MgIn2SnN4 [I-42m] was studied in DFT-r2SCAN, where its calculated energy gap equals 0.67 eV.
Within r2SCAN+rVV10, Sn4SiSe6 [Cc] is found to have a formation enthalpy of -0.37 eV per atom.
orthorhombic Au2HfPd(001) surface [Pmmn] was studied in DFT-r2SCAN, where its work function equals 4.54 eV.
Within DFT-r2SCAN, orthorhombic CuHf4Pd [Cmmm] is found to have a ρ_calc of 12.90 g/cm3, an energy relative to competing phases of 6 meV/atom, a cohesive energy of 5.90 eV per atom and a density of states at the Fermi level of 0.61 per eV per atom.
cubic CdSr [Pm-3m] was studied in DFT-r2SCAN, where its cell volume per atom equals 32.9 Å3/atom. In experiments on CdSr (Pm-3m), the volume is 32.07 Å³/atom (diffraction).
tetragonal TiW8 [I4/mmm] was studied in DFT-r2SCAN, where its ratio of the two largest principal plasma energies (smaller/larger) equals 0.98, its flat-surface absorptance averaged over the solar spectrum equals 38 %, its T_vis (daylight, 10 nm thick film) equals 20 %, its localised surface plasmon Q factor (−ε_1/ε_2) for 633 nm light equals 0.06, its reflectivity R(λ = 633 nm) equals 58 % and its reflectance contrast between polarisations at 633 nm equals 2 points.
triclinic K4O12W3Zn [P-1] was studied in DFT-r2SCAN, where its bulk elastic modulus equals 31 GPa.
HgIn2O4 [Fd-3m] was studied in HSE06 with spin-orbit coupling where it matters, at 300 K, where its HSE06 electron DOS mass equals 0.18 m_0.
wurtzite cadmium(II) selenide [P6_3mc] was studied in r2SCAN+rVV10, where its r2SCAN-BTE κ_l ∥ a at 300 K equals 5.12 W/(m·K), its phonon thermal conductivity along b at 300 K from r²SCAN Boltzmann transport calculations equals 5.12 W/(m·K), its lattice contribution to the c-axis thermal conductivity at 300 K from Boltzmann transport theory at the r2SCAN level equals 5.60 W/(m·K), its mean free path above which phonons carry half of the heat at 300 K (Boltzmann transport, r²SCAN) equals 69.6 nm, its average lattice thermal conductivity κ_L at 300 K without isotope scattering (Boltzmann transport equation, r2SCAN) equals 5.38 W/(m·K) and its proportion of heat-carrying phonon scattering due to four-phonon interactions in an r2SCAN BTE calculation at 300 K equals 45.2 %. As measured, it has a thermal conductivity of 6.2 W/(m K) (hexagonal, point group 6mm, single crystal, in the basal plane, 293 K) and a thermal conductivity of 6.9 W/(m K) (hexagonal, single crystal, along c, undoped).
Within DFT-r2SCAN, rhombohedral Ba4O6Zr [R-3c] is found to have a modulus of rigidity (G) of 39 GPa and a modulus of elasticity of 101 GPa.
monoclinic strontium monoaluminate [P2_1] was studied in HSEsol, where its formation enthalpy equals -3.23 eV per atom. Experiment gives SrAl2O4 (P21) a formation enthalpy of -2338.9 kJ/mol (α, 298 K).
Within DFT-r2SCAN, tetragonal MnO6RuSr2(001) surface [I4/m] is found to have an E_surf of 1.10 J/m2.
monoclinic CuSi2Ti2 [C2/m] was studied in DFT-r2SCAN, where its modulus of rigidity (G) equals 87 GPa and its modulus of elasticity equals 220 GPa.
Within AMSET without the carriers' screening of phonons (r2SCAN's bands fitted to HSE06's, with spin-orbit coupling), ottemannite ditin trisulfide is found to have a relative contribution of polar optical phonons to electron scattering in the pure crystal at 600 K of 93 %, a thermoelectric power factor (PF) anisotropy ratio, best/worst axis, with electron doping optimised for the best axis (AMSET, T = 600 K) of 2.5, a maximum n-type power factor along the best axis at 600 K (AMSET) of 21.6 μW/(cm K²), an electron conductivity σ_n at 600 K (10¹⁹ electrons/cm³, AMSET) of 19 S/cm and a μ_e (n = 10¹⁹ cm⁻³, 600 K, AMSET) of 12 cm2/V·s.
Within r2SCAN+rVV10, tetragonal MgTe2Zn(112) surface [P-4m2] is found to have an IP of 5.75 eV.
Within DFT-r2SCAN, cubic CGaTi3 [Pm-3m] is found to have a formation enthalpy of -0.71 eV per atom.